Simulation summary

1. LaAlSc2O6 in P-3m1: SevenNet-0 (machine-learned potential) volume per atom 13.3 Å3/atom
2. CdZn2SSe2 in Cm, -0.5% uniaxial strain along [100]: DFT (PBE) volume per atom 24.1 Å3/atom
3. Mo4SeTe7 in P3m1, ε_[1-100] = +0.5%, uniaxial: DFT (LDA) volume per atom 24.2 Å3/atom
4. rock-salt GeSe in Fm-3m: DFT (PBEsol) volume per atom 21.5 Å3/atom [experimental value: GeSe (Pnma): volume 22.57 Å³/atom (diffraction)]
5. CdZn5S5Se in P3m1, -1.6% biaxial strain in the (10-10) plane: Stillinger-Weber (force field) volume per atom 20.8 Å3/atom
6. SnGeSe4 in P2/m, -3% isotropic strain within the (100) plane: PBE+D3(BJ) volume per atom 23.1 Å3/atom
7. LiRh2Sn in Fm-3m: DFT (PBEsol) volume per atom 14.3 Å3/atom
8. Ga4C in P-43m: PET-OMAD-S (machine-learned potential) volume per atom 15.5 Å3/atom
9. Ba2ZrTiO6 in Pmm2: SevenNet-l3i5 (machine-learned potential) volume per atom 14.5 Å3/atom
10. Nb2W2Mo3 in R3m, 5 GPa: DFT (PBEsol) volume per atom 16.1 Å3/atom
11. Re2WMoO12 in P4mm: SevenNet-0 (machine-learned potential) volume per atom 14.1 Å3/atom
12. GaAlNAs in P3m1, -3% isotropic strain within the (0001) plane: DFT (LDA) volume per atom 15.5 Å3/atom
13. WS2 in P6_3/mmc: PET-OMAD-S+D3(BJ) (machine-learned potential) volume per atom 16.5 Å3/atom [experimental value: volume 17.68 Å³/atom (diffraction)]
14. MgHgSbBr in R3m: DFT (LDA) volume per atom 32.4 Å3/atom
15. zinc-blende MgO: rVV10 volume per atom 12.2 Å3/atom [experimental value: MgO (Fm-3m): volume 9.34 Å³/atom (296 K, diffraction)]
16. Lu4Sb3P in Pm-3m: revTPSS volume per atom 25.8 Å3/atom